Simulation summary

We ran r2SCAN meta-GGA on WHfN in #8 and found that its atomic volume is 13.4 Å^3/atom.
When Ru$_{2}$NbTi in #123 (+1% biaxial strain in the (001) plane) is calculated with WC, the average DOS within approximately ±0.2 eV of the Fermi level is 0.907 states/eV per atom and the average Fermi velocity is 3.448 10⁵ m/s.
We ran DFT (PBE) on BiMn$_{5}$Nd$_{4}$Ho$_{8}$ in #71 and found that its atomic volume is 26.1 Å^3/atom.
When In$_{5}$P$_{2}$As$_{3}$ in #44 (+0.75% biaxial strain in the (010) plane) is calculated with DFT (PBEsol), the strain energy is 0.858 meV per atom and the mean in-plane stress (negative in compression) is 0.849 GPa.
We ran DFT (PBEsol) on PbGe in #160 and found that its atomic volume is 31.5 Å^3/atom.
When LaCuHf2O6 in P4/mmm is calculated with DFT (PBE), the electron band mass is 0.42 m₀.
We ran PBE+D4 on CdMgS$_{2}$ in #166 (-2.4% uniaxial strain along [11-20]) and found that its atomic volume is 18.5 Å^3/atom.
We ran mBJ on HfAlLuO$_{5}$ in #38 and found that its calculated E$_{g}$^dir is 5.403 eV.
We ran PET-OMAD-S (machine-learned potential) on AlGaN$_{2}$ in #123 (-3% uniaxial strain along [001]) and found that its atomic volume is 8.8 Å^3/atom.
We ran Stillinger-Weber (force field) on ZnCdSeTe in #160 (-1.2% biaxial strain in the (10-10) plane) and found that its lowest q = 0 optical phonon frequency ν$_{opt}$ (minus sign if imaginary) is 68.78 cm^-1.
When ilmenite TiFeO3 in R-3 (+2.4% biaxial strain in the (0001) plane) is calculated with r2SCAN meta-GGA, the maximum local spin moment is 3.720 μB. Measurements on unstrained TiFeO3 (ilmenite, R-3) find an ordered moment of 4 μB (for Fe).
When Li$_{3}$TlH$_{8}$N$_{4}$ in #82 is calculated with vdW-DF-C09, the electron band mass is 1.26 m₀.
We ran HSE06@PBE on an atomically thin sheet of SnGeSeTe and found that its calculated E$_{g}$^dir is 1.212 eV.
We ran DFT (PBE) on AgTiS2 in R3m (on the lattice of AgZrS2) (remark: doubtful) and found that its average DOS within approximately ±0.2 eV of the Fermi level is 0.584 states/eV per atom and its spin polarization around the Fermi energy is 50.18 %.
When CsTlCl2 in P-3m1 (on the lattice of CsTlBr2) is calculated with PET-MAD-S 1.6 (machine-learned potential) (remark: without LO-TO splitting), the highest phonon wavenumber at q = 0 (without LO–TO splitting) is 124 cm^-1.
We ran PBE+D3(BJ) on RuWO$_{4}$ in #187 (remark: without LO-TO splitting) and found that its highest phonon wavenumber at q = 0 (without LO–TO splitting) is 701 cm^-1.
When Al$_{3}$As$_{2}$Sb in #156 is calculated with DFT (PBEsol), the density is 3.906 g/cc, the nearest-neighbor distance averaged over all atoms is 2.493 angstrom, the cell length a is 4.131 angstrom, the c-axis lattice parameter is 10.14 angstrom and the mean As-site bond distance (CN = 4) is 2.494 angstrom.
We ran PET-OMAD-S (machine-learned potential) on Mg4SSeTe2 in Aem2 and found that its bulk modulus is 42 GPa.
We ran DFT-LDA on berlinite-type GaPO$_{4}$ (at 4 GPa) and found that its volume change is -8.136 %.
When KBr in #225 (on the lattice of KI) is calculated with r2SCAN meta-GGA, the calculated band gap E$_{g}$ is 4.54 eV. Measurements on unstrained KBr (NaCl structure, Fm-3m) find a band gap of 7.5 eV (approximate value).
When BeZnO2 in P3m1 is calculated with r2SCAN+D3(BJ), the calculated E$_{g}$^dir is 2.836 eV.
When rock-salt HfN in Fm-3m (+3% biaxial strain in the (001) plane) is calculated with DFT-LDA, the atomic volume is 11.7 Å^3/atom. Experimentally, unstrained HfN (Fm-3m) has a volume of 11.53 Å³/atom (diffraction).
We ran DFT (PBEsol) on Cu in Fm-3m and found that its atomic volume is 11.4 Å^3/atom. In experiments on it, the volume is 11.49 Å³/atom (180 K, diffraction).
When demicheleite-(I) (BiSI) in #62 (+3% uniaxial strain along [010], other dimensions held) is calculated with PBE+D3(BJ) (remark: without LO-TO splitting), the highest phonon wavenumber at q = 0 (without LO–TO splitting) is 283 cm^-1. Experimentally, BiSI (orthorhombic paraelectric, Pnma) has a highest zone-centre phonon of 285 cm⁻¹ (film, Raman).